With MACE-MPA-0 (machine-learned potential), we obtain for TaRu [P4/mmm] a volume per atom of 16.0 Å³/atom. In the lab, it shows a volume of 15.79 Å³/atom (diffraction). Calculations on the (10-10) surface of Ti2Ru3Ga [P-3m1] (3.7 Å film) with MACE-MPA-0 (machine-learned potential) yield a surface energy γ of 2.47 J/m2.